Computed values

HSE06 gives LiAlC in R3̄m, No. 166 a calculated minimum direct energy gap of 2.58 eV.
r2SCAN+rVV10 predicts that Cs₂MgH₄ in I4/mmm, No. 139 has a magnetization M of 0.0 μB per atom.
r2SCAN predicts that AgRhTe₄ in P2₁/c, No. 14 has a volumetric mass density of 7.81 g cm⁻³, a decomposition energy (negative if stable) of 2 meV/atom, a cohesive energy per atom of 3.16 eV atom⁻¹ and a density of states at the Fermi level of 0.33 per eV per atom.
r2SCAN predicts that VIr₅P in P4/mmm, No. 123 has a cell volume per atom of 14 Å³/atom.
r2SCAN+rVV10 gives V₂MoO₆F₄ in Cmc2₁, No. 36 a volumetric mass density of 3.70 g cm⁻³, a decomposition energy (negative if stable) of 48 meV/atom and a cohesive energy per atom of 5.35 eV atom⁻¹.
PBE gives TiW₂Cu₂ in P4/nmm, No. 129 a volumetric mass density of 12.32 g cm⁻³, a decomposition energy (negative if stable) of 13 meV/atom, a cohesive energy per atom of 5.89 eV atom⁻¹ and a density of states at the Fermi level of 0.39 per eV per atom.
r2SCAN predicts that Pa₂OsSe in R3̄m, No. 166 has an E_f of -0.9 eV atom⁻¹.
r2SCAN predicts that Cs2CaP2O7 in Cm has an E_f of -2.7 eV atom⁻¹.
r2SCAN predicts that WReB in Fddd, No. 70 has a calculated energy band gap of 0.0 eV.
r2SCAN predicts that delafossite CuAlO2 in R-3m has an E_f of -2.3 eV atom⁻¹.
PBE predicts that GdPt₅ in P6/mmm, No. 191 has an E_f of -0.7 eV atom⁻¹.
r2SCAN gives Cs₂Cu₃CdSe₄ in P4̄m2, No. 115 an E_f of -0.7 eV atom⁻¹.
PBE predicts that TmAu₃ in Pmma, No. 51 has a modulus of rigidity of 26.5 GPa and a tensile modulus of 74 GPa.
HSE06 gives NaAlSe2 in I4/mcm a cell volume per atom of 23 Å³/atom. Measurements on NaAlSe2 (C2/c) find a volume of 24.88 Å³/atom (diffraction).
r2SCAN+rVV10 gives tetragonal TlInTe₂ a calculated energy band gap of 0.7 eV. When it is measured, the band gap is 0.86 eV (indirect).
HSE06 predicts that IrVO₄ in P2/c, No. 13 has a calculated minimum direct energy gap of 0.41 eV.
r2SCAN predicts that CsCoAlO₄ in Pna2₁, No. 33 has a calculated energy band gap of 1.4 eV.
r2SCAN predicts that ScPdIn in P6̄2m, No. 189 has a magnetization M of 0.0 μB per atom.
G0W0@r2SCAN gives Li₂WO₄·H₂O in P2/c, No. 13 a calculated smallest vertical QP gap minus fundamental QP gap (G₀W₀ without e–h interaction) of 0.06 eV.
r2SCAN+rVV10 predicts that Na₂P₃ in C2/m, No. 12 has a cell volume per atom of 22 Å³/atom.
r2SCAN gives Ca₂CdPb in Fm3̄m, No. 225 a modulus of rigidity of 27 GPa and a tensile modulus of 65 GPa.
PBE predicts that La₂InCrO₆ in P2₁/c, No. 14 has a magnetization M of 0.3 μB per atom.
r2SCAN+U predicts that LiMn₃O₆ in P2₁/m, No. 11 has a volumetric mass density of 4.60 g cm⁻³ and a decomposition energy (negative if stable) of 63 meV/atom.
r2SCAN+U predicts that KMn2O4 in P21/m has a calculated energy band gap of 1.4 eV.